When C15 Rh₂Ho is calculated with PBEsol, the atomic volume is 17 Å3/atom. When Rh2Ho (Fd-3m) is measured, the volume is 17.06 Å³/atom (diffraction).
We ran vdW-DF3-opt2 on Fe₄O₅ (Cmcm, #63) and found that its computed Eg is 0.0 eV.
We ran RPBE on NbCo3 (P63mc) and found that its μ_spin(Nb) is 0.36 μB and its μ_spin(Co) is 1.53 μB.
We ran r2SCAN on galaxite (Al₂MnO₄) and found that its μ_spin(Mn) is 3.95 μB. Experiment gives it an ordered moment of 3.91 μB (cubic, for Mn, 4.2 K).
When carlinite (Tl₂S) is calculated with HSEsol, the formation enthalpy is -0.3 eV atom⁻¹. When Tl2S (anti-CdI2 type) is measured, the formation enthalpy is -97 kJ/mol.
When TbB₄ (P4/mbm, #127) is calculated with RPBE, the shear modulus (isotropic average) is 138 GPa, the isotropic Young's modulus is 327 GPa, the Poisson's ratio of a randomly oriented polycrystal is 0.183, the elastic stiffness constant C11 is 428 GPa, the elastic stiffness constant C12 is 74.4 GPa and the elastic stiffness constant C13 is 32.3 GPa.
When Ru₃Ba₄O₁₀ (Cmce, #64) is calculated with B3LYP, the computed min. direct gap is 1.89 eV.
We ran r2SCAN on YAB (YAl3(BO3)4) (R32) and found that its lattice parameter along the a axis is 9.286 Å and its lattice parameter c is 7.224 Å. In experiments on it, a = 9.286, c = 7.231 Å (huntite-type trigonal, single crystal, 296 K, hexagonal setting, single-crystal X-ray diffraction).
When rock-salt BaO (Fm-3m) (on the r2SCAN structure) is calculated with r2SCAN with independent particles and HSE06's gap, at 589 nm, the index of refraction is 1.97 and the birefringence δ is 0.000. In the lab, it shows a refractive index of 1.98 (at 589 nm, made by fusion).
When chalcopyrite CuInSe2 (I-42d) is calculated with r2SCAN, the bulk modulus B0 is 62 GPa. In experiments on it, the bulk modulus is 62 GPa (chalcopyrite).
We ran revPBE on B1 HoN and found that its formation enthalpy is -1.6 eV atom⁻¹. Experimentally, it has a formation enthalpy of -356 kJ/mol (rock salt).
We ran RPBE on Fe₂Ge₃ (P4̄c2, #116) and found that its lattice parameter along the a axis is 5.594 Å and its lattice parameter c is 9.077 Å. In the lab, Fe2Ge3 (P-4c2) shows a = 5.585, c = 8.94 Å.